Computed values

Calculations on NiCuW2 in P4/mmm, No. 123 with TM yield an E_form of 0.26 eV atom⁻¹. Calculations on CdNaPSe4 in I-4, No. 82 with r²SCAN yield a reciprocal of the direction-averaged inverse hole effective mass of 1.354 m0. Calculations on Sc2S3 in R-3c, No. 167 (under biaxial strain of +1.6% in the (11-20) plane) with HSE06 yield a theoretical lowest direct band-gap energy E_dir of 2.751 eV. In the lab, unstrained Sc2S3 (Fddd) shows a band gap of 2.8 eV. With HLE17, we obtain for Ca2MgF6 in P-31m, No. 162 (+3% [0001] uniaxial strain, lateral dimensions fixed) a theoretical energy gap of 8.76 eV. Calculations on ordered Hf0.5Ti0.5O2 in I41md, No. 109 (ε_[001] = +3.6%, uniaxial) with PBEsol yield a min. optical phonon freq. at Γ (imag. as negative) of -60.11 cm⁻¹. Calculations on Mg2BaSb2O8 in R-3, No. 148 with r²SCAN yield an average volume per atom of 14.3 Å³ per atom. With PBEsol, we obtain for NiRuMoW in Pmm2, No. 25 (remark: without LO-TO splitting) a highest-frequency Γ mode without LO–TO splitting of 243 cm⁻¹. Calculations on MnP-type WP (under biaxial strain of -2% in the (010) plane) with r²SCAN yield a min. optical phonon freq. at Γ (imag. as negative) of 134.4 cm⁻¹. With HISS, we obtain for Mg2GeO4 in Fd-3m, No. 227 (ε_[001] = -1.5%, uniaxial) a min. optical phonon freq. at Γ (imag. as negative) of 213.2 cm⁻¹. With LDA, we obtain for ordered Ga0.5Al1.5NP in Pm, No. 6 an effective mass of electrons of 0.25 m0. Calculations on SrGaAs in P3m1 (on the lattice of SrGaSb) with HSE06 yield a theoretical energy gap of 0.80 eV. Calculations on Zn2AgAu2La in P-3m1, No. 164 with HSE06 yield a D(E) averaged from about 0.2 eV below to about 0.2 eV above E_F of 0.471 states/eV per atom. With LDA, we obtain for InAl2P2As in P3m1 an average volume per atom of 22.4 Å³ per atom. With MACE-MPA-0 (machine-learned potential), we obtain for TiAu2Zn in P4/mmm a min. optical phonon freq. at Γ (imag. as negative) of 62.14 cm⁻¹. Calculations on Pd2La2PAsO2 in P4mm, No. 99 with PBEsol yield a lattice constant a of 4.166 Å, a unit-cell parameter c of 8.159 Å, a crystallographic density D_x of 7.372 g/cm³ and a ⟨d_NN⟩ of 2.389 Å. With M08-SO, we obtain for KCsS in P42/mmc, No. 131 (constrained to the CsRbS lattice) a theoretical energy gap of 3.58 eV. With PBEsol, we obtain for Nb4AuAlC2 in P-6m2 a D(E) averaged from about 0.2 eV below to about 0.2 eV above E_F of 0.367 states/eV per atom, a polycrystalline shear modulus in the Voigt-Reuss-Hill approximation of 107.1 GPa, an E_Hill of 272.7 GPa, an elastic tensor component C11 of 341.0 GPa, an elastic tensor component C12 of 118.0 GPa and an elastic tensor component C13 of 140.8 GPa. With WC, we obtain for AlPdZrLi in F-43m, No. 216 a reciprocal of the direction-averaged inverse hole effective mass of 0.895 m0. With PET-OMAD-S (machine-learned potential), we obtain for HgZn3TeS3 in Cm an average volume per atom of 22.7 Å³ per atom. Calculations on NbGaO4 in C2/m, No. 12 with PET-MAD-S 1.6 (machine-learned potential) yield a min. optical phonon freq. at Γ (imag. as negative) of 105.9 cm⁻¹. With PBEsol, we obtain for RbNa2SbO4 in I-42m (+2% biaxial strain in the (001) plane) a theoretical energy gap of 2.55 eV. Calculations on RuKO3 in P21/m, No. 11 with r²SCAN yield an average nearest-neighbor distance at the 4-coordinate K site of 2.707 Å. Calculations on alpha-PbO2-type GeO2 in Pbcn (-0.75% biaxial strain in the (001) plane) with r²SCAN yield a min. optical phonon freq. at Γ (imag. as negative) of 202.8 cm⁻¹, a mean high-frequency relative permittivity of 4.074 and a mean long-wavelength refractive index of 2.018. Measurements on unstrained GeO2 (P42/mnm) find an electronic permittivity of 4.1 (in the basal plane). Measurements on unstrained GeO2 (amorphous) find a refractive index of 1.607 (at 589 nm). With MACE-MPA-0 (machine-learned potential), we obtain for TlK2AsCl6 in R3, No. 146 (under biaxial strain of -0.8% in the (11-20) plane) (remark: without LO-TO splitting) a highest-frequency Γ mode without LO–TO splitting of 249 cm⁻¹. With HSE06, we obtain for B5N3PAs in Imm2 (+4.5% biaxial strain in the (100) plane) a theoretical energy gap of 0.83 eV. Calculations on CuSiO3 in Pmma, No. 51 (under biaxial strain of -0.5% in the (001) plane) with r2SCAN+rVV10 (remark: not the ground state) yield a theoretical energy gap of 1.31 eV. In experiments on unstrained CuSiO3 (dehydrated dioptase, R-3), the band gap is 3.52 eV (powder, 300 K, UV-VIS reflectance). Calculations on Mn6V3Nb2Ta in Cmmm, No. 65 with r²SCAN yield an E_form of -0.05 eV atom⁻¹. With rMS-RPBEl, we obtain for NiCu3 in Pm-3m, No. 221 (constrained to the Cu3Al lattice) a net spin moment of 0.00 Bohr magnetons per atom. Calculations on rhombohedral graphite (C) in R-3m (at 1.5 GPa) with LDA yield a min. optical phonon freq. at Γ (imag. as negative) of 819.0 cm⁻¹. Calculations on ordered IrBiSe0.25S0.75 in R3, No. 146 with HSE06 yield an average volume per atom of 19.7 Å³ per atom. With HSE06, we obtain for MgHfB4 in P6/mmm, No. 191 (superlattice, 2/2 stacking) a theoretical energy gap of 0.00 eV. Calculations on PdTe2Se3 in Pm, No. 6 with PET-OMAD-S (machine-learned potential) yield an average volume per atom of 24.0 Å³ per atom.